Simulation summary

formula  symmetry  experiment  functional  heat of formation [eV/atom]
Cs2NbVO6  P21  -  DFT (r2SCAN)  -2.64
1T-GeS$_2$  -  GeS2 (P21/c): formation enthalpy = -125 kJ/mol (at 298 K, by fluorine bomb calorimetry)  r²SCAN+rVV10  -0.29
MgCo2P2  I4/mmm  -  DFT (r2SCAN)  -0.58
SnO2  P-31m  SnO2 (cassiterite, P42/mnm): formation enthalpy = -577.63 kJ/mol (298 K)  r²SCAN+rVV10  -1.84
orthorhombic ZrTeI  Pmn2$_1$, No. 31  -  r²SCAN+rVV10  -1.02
trigonal Na$_3$ErCl$_6$  P$\bar{3}$c1, No. 165  -  DFT (r2SCAN)  -2.31
NaMgH3  Pnma  formation enthalpy = -145 kJ/mol (from hydrogen's equilibrium pressures)  DFT (r2SCAN)  -0.30
tetragonal PbCl$_2$  P4/nmm, No. 129  PbCl2 (Pnma): formation enthalpy = -359 kJ/mol, or -1.24 eV/atom (standard enthalpy quoted from a thermochemical table)  HSE06+D3  -1.27
tetragonal ThNi$_2$Sb$_2$  P4/nmm, No. 129  -  DFT (r2SCAN)  -0.62
monoclinic Fe$_3$Pd$_2$CuSb$_3$  Pm, No. 6  -  DFT (r2SCAN)  0.02
monoclinic Cs$_3$Li$_2$Pb$_2$Cl$_{13}$  C2, No. 5  -  r²SCAN+rVV10  -1.64
calcite-type GaBO3  R-3c  -  r²SCAN+rVV10  -2.40
hexagonal YAgGe  P$\bar{6}$2m, No. 189  -  DFT (PBE)  -0.68
cubic Rh$_7$Ga$_8$  Pm$\bar{3}$m, No. 221  -  DFT (r2SCAN)  -0.67
tetragonal Ba$_2$Ca$_2$Bi$_2$O  I4/mmm, No. 139  -  r²SCAN+rVV10  -1.81
L12 TaCo$_3$  -  -  DFT (PBE)  -0.24